Computed values

r²SCAN, harmonic gives CsCl-type LiTl (at: M) a r2SCAN frequency of the lowest optical mode at Γ (negative values denote imaginary frequencies) of 251 cm^-1, a highest Γ-point phonon frequency without LO-TO splitting (r2SCAN) of 251 cm^-1, a softest cell-doubling zone-boundary phonon in r2SCAN (imaginary frequencies given as negative) of 33 cm^-1, a frequency of the most unstable phonon mode from r2SCAN (negative, or 0 if all modes are stable) of 0 cm^-1, a highest lattice vibrational frequency from the r2SCAN meta-GGA of 280 cm^-1 and a phonon DOS centroid (r2SCAN) of 151 cm^-1. r²SCAN, harmonic predicts that K₃Nb(O₂)₄ (I4̄2m, tetragonal) has a r2SCAN frequency of the lowest optical mode at Γ (negative values denote imaginary frequencies) of 44 cm^-1, a highest Γ-point phonon frequency without LO-TO splitting (r2SCAN) of 912 cm^-1, a softest cell-doubling zone-boundary phonon in r2SCAN (imaginary frequencies given as negative) of -7 cm^-1 and a highest lattice vibrational frequency from the r2SCAN meta-GGA of 912 cm^-1. When it is measured, the highest zone-centre phonon is 840 cm⁻¹ (powder, room-temperature Raman). r²SCAN, harmonic gives Na₂Li₇As₃ (I4/mmm, tetragonal) a r2SCAN frequency of the lowest optical mode at Γ (negative values denote imaginary frequencies) of 45 cm^-1, a highest Γ-point phonon frequency without LO-TO splitting (r2SCAN) of 435 cm^-1, a softest cell-doubling zone-boundary phonon in r2SCAN (imaginary frequencies given as negative) of 33 cm^-1, a frequency of the most unstable phonon mode from r2SCAN (negative, or 0 if all modes are stable) of 0 cm^-1, a highest lattice vibrational frequency from the r2SCAN meta-GGA of 444 cm^-1 and a phonon DOS centroid (r2SCAN) of 236 cm^-1. r²SCAN, harmonic predicts that CaCu₂P₂ (I4/mmm, tetragonal) (element: Cu) has a r2SCAN frequency of the lowest optical mode at Γ (negative values denote imaginary frequencies) of -65 cm^-1, a highest Γ-point phonon frequency without LO-TO splitting (r2SCAN) of 370 cm^-1, a softest cell-doubling zone-boundary phonon in r2SCAN (imaginary frequencies given as negative) of 24 cm^-1, a frequency of the most unstable phonon mode from r2SCAN (negative, or 0 if all modes are stable) of -65 cm^-1 and a highest lattice vibrational frequency from the r2SCAN meta-GGA of 370 cm^-1. r²SCAN, harmonic gives Rh2Be (I4/mmm) a r2SCAN frequency of the lowest optical mode at Γ (negative values denote imaginary frequencies) of 112 cm^-1, a highest Γ-point phonon frequency without LO-TO splitting (r2SCAN) of 471 cm^-1, a softest cell-doubling zone-boundary phonon in r2SCAN (imaginary frequencies given as negative) of 103 cm^-1, a frequency of the most unstable phonon mode from r2SCAN (negative, or 0 if all modes are stable) of 0 cm^-1, a highest lattice vibrational frequency from the r2SCAN meta-GGA of 471 cm^-1 and a phonon DOS centroid (r2SCAN) of 251 cm^-1. r²SCAN, harmonic gives Lu(OH)₃ (P6₃/m, hexagonal) a r2SCAN frequency of the lowest optical mode at Γ (negative values denote imaginary frequencies) of 112 cm^-1, a highest Γ-point phonon frequency without LO-TO splitting (r2SCAN) of 3798 cm^-1, a softest cell-doubling zone-boundary phonon in r2SCAN (imaginary frequencies given as negative) of 48 cm^-1, a frequency of the most unstable phonon mode from r2SCAN (negative, or 0 if all modes are stable) of 0 cm^-1, a highest lattice vibrational frequency from the r2SCAN meta-GGA of 3802 cm^-1 and a phonon DOS centroid (r2SCAN) of 893 cm^-1. r²SCAN, harmonic predicts that Mg3W2TeO12 (P2/c) (element: Te) has a r2SCAN frequency of the lowest optical mode at Γ (negative values denote imaginary frequencies) of 73 cm^-1, a highest Γ-point phonon frequency without LO-TO splitting (r2SCAN) of 921 cm^-1, a softest cell-doubling zone-boundary phonon in r2SCAN (imaginary frequencies given as negative) of 39 cm^-1, a frequency of the most unstable phonon mode from r2SCAN (negative, or 0 if all modes are stable) of 0 cm^-1, a highest lattice vibrational frequency from the r2SCAN meta-GGA of 934 cm^-1 and a phonon DOS centroid (r2SCAN) of 415 cm^-1. harmonic phonons (r²SCAN, with PBEsol's Born charges) predicts that Li₃Cu₂SbO₆ (C2/c, monoclinic) has a r2SCAN frequency of the lowest optical mode at Γ (negative values denote imaginary frequencies) of 61 cm^-1, a highest Γ-point phonon frequency without LO-TO splitting (r2SCAN) of 678 cm^-1, a softest cell-doubling zone-boundary phonon in r2SCAN (imaginary frequencies given as negative) of 40 cm^-1, a frequency of the most unstable phonon mode from r2SCAN (negative, or 0 if all modes are stable) of 0 cm^-1, a highest lattice vibrational frequency from the r2SCAN meta-GGA of 684 cm^-1 and a phonon DOS centroid (r2SCAN) of 353 cm^-1. r²SCAN, harmonic gives LaAcAl₂O₆ (Fm3̄m, cubic) a r2SCAN frequency of the lowest optical mode at Γ (negative values denote imaginary frequencies) of 28 cm^-1, a highest Γ-point phonon frequency without LO-TO splitting (r2SCAN) of 755 cm^-1, a softest cell-doubling zone-boundary phonon in r2SCAN (imaginary frequencies given as negative) of 88 cm^-1, a frequency of the most unstable phonon mode from r2SCAN (negative, or 0 if all modes are stable) of 0 cm^-1, a highest lattice vibrational frequency from the r2SCAN meta-GGA of 755 cm^-1 and a phonon DOS centroid (r2SCAN) of 365 cm^-1. r²SCAN, harmonic gives SrMgPd (P4/nmm) a r2SCAN frequency of the lowest optical mode at Γ (negative values denote imaginary frequencies) of 82 cm^-1, a highest Γ-point phonon frequency without LO-TO splitting (r2SCAN) of 269 cm^-1, a softest cell-doubling zone-boundary phonon in r2SCAN (imaginary frequencies given as negative) of 41 cm^-1, a frequency of the most unstable phonon mode from r2SCAN (negative, or 0 if all modes are stable) of 0 cm^-1, a highest lattice vibrational frequency from the r2SCAN meta-GGA of 277 cm^-1 and a phonon DOS centroid (r2SCAN) of 132 cm^-1. r²SCAN+rVV10, harmonic gives marcasite-type OsTe₂ (element: Te) a r2SCAN frequency of the lowest optical mode at Γ (negative values denote imaginary frequencies) of 97 cm^-1, a highest Γ-point phonon frequency without LO-TO splitting (r2SCAN) of 233 cm^-1, a softest cell-doubling zone-boundary phonon in r2SCAN (imaginary frequencies given as negative) of 61 cm^-1, a frequency of the most unstable phonon mode from r2SCAN (negative, or 0 if all modes are stable) of 0 cm^-1, a highest lattice vibrational frequency from the r2SCAN meta-GGA of 243 cm^-1 and a phonon DOS centroid (r2SCAN) of 160 cm^-1. r²SCAN, harmonic gives CaCl₂ (I4/m, tetragonal) a r2SCAN frequency of the lowest optical mode at Γ (negative values denote imaginary frequencies) of 36 cm^-1, a highest Γ-point phonon frequency without LO-TO splitting (r2SCAN) of 292 cm^-1, a softest cell-doubling zone-boundary phonon in r2SCAN (imaginary frequencies given as negative) of 16 cm^-1, a frequency of the most unstable phonon mode from r2SCAN (negative, or 0 if all modes are stable) of 0 cm^-1, a highest lattice vibrational frequency from the r2SCAN meta-GGA of 310 cm^-1 and a phonon DOS centroid (r2SCAN) of 160 cm^-1. r²SCAN, harmonic gives TlSb(BO₃)₂ (R3̄, rhombohedral) a r2SCAN frequency of the lowest optical mode at Γ (negative values denote imaginary frequencies) of 55 cm^-1, a highest Γ-point phonon frequency without LO-TO splitting (r2SCAN) of 1240 cm^-1, a softest cell-doubling zone-boundary phonon in r2SCAN (imaginary frequencies given as negative) of 38 cm^-1, a frequency of the most unstable phonon mode from r2SCAN (negative, or 0 if all modes are stable) of 0 cm^-1, a highest lattice vibrational frequency from the r2SCAN meta-GGA of 1379 cm^-1 and a phonon DOS centroid (r2SCAN) of 515 cm^-1. r²SCAN, harmonic predicts that LiSrH₂F (P3̄m1, trigonal) has a r2SCAN frequency of the lowest optical mode at Γ (negative values denote imaginary frequencies) of 67 cm^-1, a highest Γ-point phonon frequency without LO-TO splitting (r2SCAN) of 1248 cm^-1, a softest cell-doubling zone-boundary phonon in r2SCAN (imaginary frequencies given as negative) of -40 cm^-1, a frequency of the most unstable phonon mode from r2SCAN (negative, or 0 if all modes are stable) of -40 cm^-1 and a highest lattice vibrational frequency from the r2SCAN meta-GGA of 1248 cm^-1. r²SCAN+rVV10, harmonic predicts that Bi₃SnIF (P3̄m1, trigonal) has a r2SCAN frequency of the lowest optical mode at Γ (negative values denote imaginary frequencies) of -78 cm^-1, a highest Γ-point phonon frequency without LO-TO splitting (r2SCAN) of 254 cm^-1, a softest cell-doubling zone-boundary phonon in r2SCAN (imaginary frequencies given as negative) of -100 cm^-1, a largest imaginary phonon frequency from dispersion-corrected r2SCAN (given as negative, 0 if none) of -100 cm^-1 and a highest lattice vibrational frequency from the r2SCAN meta-GGA of 254 cm^-1. r²SCAN, harmonic predicts that Pa₃Ir₃Sb₄ (I4̄3d, cubic) (element: Sb) has a r2SCAN frequency of the lowest optical mode at Γ (negative values denote imaginary frequencies) of 68 cm^-1, a highest Γ-point phonon frequency without LO-TO splitting (r2SCAN) of 193 cm^-1, a softest cell-doubling zone-boundary phonon in r2SCAN (imaginary frequencies given as negative) of 48 cm^-1, a frequency of the most unstable phonon mode from r2SCAN (negative, or 0 if all modes are stable) of 0 cm^-1, a highest lattice vibrational frequency from the r2SCAN meta-GGA of 193 cm^-1 and a phonon DOS centroid (r2SCAN) of 118 cm^-1.